Calculated properties

1. Rb2FBr [P4/mbm], under 4 GPa: HSE06@PBE calculated minimum direct band gap 5.417 eV
2. indium aluminum antimonide (In2AlSb3) [I-4m2]: PBE (remark: doubtful: the gap is so narrow that the bands may be crossed or inverted) calculated minimum direct band gap 0.033 eV
3. MgSeO4 [Cmcm], +3% biaxial strain in the (001) plane, other dimensions held: r²SCAN calculated minimum direct band gap 3.507 eV
4. SiGe [Ama2], +4.5% [001]/[010] shear strain: GW (G₀W₀@PBE) calculated minimum direct band gap 0.426 eV
5. calcium cadmium oxide (Ca3CdO4) [Cmmm], -1.5% uniaxial deformation along [100]: GW (G₀W₀@PBEsol) calculated minimum direct band gap 4.465 eV
6. anatase TiO2, under 6 GPa: rSCAN calculated minimum direct band gap 2.885 eV; vs experiment: TiO2 (anatase, I41/amd) at ambient pressure: smallest direct gap = 3.5 eV
7. rock-salt YN [Fm-3m]: LAK calculated minimum direct band gap 1.236 eV; vs experiment: smallest direct gap = 1.45 eV (powder, optical absorption edge)
8. Cs6OBr4 [R-3c], +0.8% biaxial strain in the (0001) plane: PBEsol calculated minimum direct band gap 1.860 eV
9. cesium yttrium silver chloride (Cs2YAgCl6) [Fm-3m], (001) plane strained biaxially by -1%: PBE calculated minimum direct band gap 4.033 eV
10. zinc hafnium tin oxide (Zn2HfSnO6) [R3], +1.6% biaxial strain parallel to (11-20), zero out-of-plane strain: PBE calculated minimum direct band gap 2.200 eV
11. ScGaN2 [Pna21]: rev-vdW-DF2 calculated minimum direct band gap 3.203 eV
12. sodium bismuth sulfide (NaBiS2) [R-3m], (0001) plane strained biaxially by +1.5%: PBE calculated minimum direct band gap 1.526 eV; vs experiment: NaBiS2 (alloy, Fm-3m): band gap = 1.4 eV (nanostructure, optical absorption)
13. GeSiC2 [P-6m2]: GW (G₀W₀@PBEsol) calculated minimum direct band gap 2.237 eV
14. Tl6SiGeF14 [Cmmm], +2.4% biaxial strain parallel to (100), zero out-of-plane strain: PBE calculated minimum direct band gap 3.515 eV
15. indium scandium nitride (In3ScN4) [Pc]: MS2 calculated minimum direct band gap 0.823 eV
16. Ga4SbP3As2 [Cm], +2% biaxial strain parallel to (001), zero out-of-plane strain: PBEsol calculated minimum direct band gap 0.564 eV
17. Al6P5As [Pmm2], on the lattice of Ga6P5As: LDA calculated minimum direct band gap 1.282 eV
18. rhombohedral perovskite CsGeCl3, (0001) plane strained biaxially by -1.5%: HSE06@PBE calculated minimum direct band gap 2.683 eV
19. zinc titanium tungsten oxide (ZnTiWO6) [Cm], +1% uniaxial deformation along [100]: LDA calculated minimum direct band gap 2.606 eV
20. SiO2 [Cc]: HSE06@PBE calculated minimum direct band gap 7.532 eV; vs experiment: SiO2 (P42/mnm): optical gap = 8.75 eV (single crystal, 290 K, optical absorption threshold)
21. anatase HfO2 [I41/amd]: HSE06@PBE calculated minimum direct band gap 6.571 eV; vs experiment: HfO2 (monoclinic, P21/c): smallest direct gap = 5.61 eV (powder, 300 K, diffuse reflectance)
22. h-MgO, (11-20) plane strained biaxially by -2.4%: SCAN calculated minimum direct band gap 4.233 eV; vs experiment: unstrained MgO (Fm-3m): band gap = 7.7 eV (direct, optical)
23. Ba2SrTi3O9 [Cmmm], at 4 GPa: PBE calculated minimum direct band gap 1.984 eV
24. Zr-Co-Bi compound ZrCoBi [F-43m]: TASK calculated minimum direct band gap 1.994 eV
25. SiCO4 [Cmmm], under 10 GPa: PBE+D3(BJ) calculated minimum direct band gap 2.017 eV
26. Ga3AlSbPAs2 [Pm]: PBE0@PBE calculated minimum direct band gap 1.892 eV
27. cesium thallium bismuth bromide (Cs2TlBiBr6) [Fm-3m]: PBE calculated minimum direct band gap 1.686 eV
28. barium hafnium tin oxide (Ba3HfSn2O9) [P4/mmm], -1% uniaxial deformation along [110]: HSE06@PBE calculated minimum direct band gap 3.539 eV
29. hafnium zirconium titanium oxide (HfZr2TiO8) [P2/m]: RPBE calculated minimum direct band gap 1.832 eV
30. Al5BP6 [Cm], on the lattice of Ga5BP6: r²SCAN calculated minimum direct band gap 1.867 eV
31. tin silicide (SnSi5) [P31m]: r²SCAN calculated minimum direct band gap 0.794 eV
32. La4CdOS6 [P63mc]: HSEsol calculated minimum direct band gap 3.311 eV